Calculated properties

With sX-LDA, we obtain for NbSbO5 (space group P4/nmm, #129) (lattice parameters set to NbVO5 values) a calculated band gap of 3.83 eV.

Calculations on Zn2Ni12CuAg (space group Cmmm, #65) ((001) in-plane biaxial strain of -2.25%) with DFT (PBEsol) yield a maximum first-shell Ni–neighbour separation r_max of 2.627 angstrom and an εzz (z normal to the (001) plane) of 2.258 %.

Calculations on ZnGaSiN3 (space group Cc, #9) with HSE06 hybrid DFT yield an absorption edge at α = 10 μm⁻¹ of 5.610 eV, a R(589 nm) of 13.39 %, a n(589 nm) of 2.154, a k at 589 nm of 0.000, a n(193 nm) of 2.846 and a k at 193 nm of 0.351.

With vdW-DF, we obtain for W3MoO12 (space group Pmmm) (+0.8% biaxial strain in the (010) plane) a cell volume per atom of 14.4 Å³/atom.

Calculations on PtS (space group F-43m) with rSCAN (remark: doubtful: it includes the strain energy of another functional's geometry) yield a relative energy vs. the P42/mmc polymorph of 541.4 meV per atom.

With DFT (PBEsol), we obtain for Sc2VPO8 (space group I-4m2) (at 1.5 GPa) a calculated band gap of 2.86 eV. As measured, ScV0.5P0.5O4 (alloy, I41/amd) at ambient pressure has a band gap of 3.46 eV (295 K, diffuse reflectance).

Calculations on Ti3Co5 (space group Cmmm, #65) with BEEF-vdW yield a magnetic moment of 0.10 μ_B/atom.

With OFR2, we obtain for PbMg4S3Se2 (space group Imm2, #44) a calculated band gap of 1.66 eV.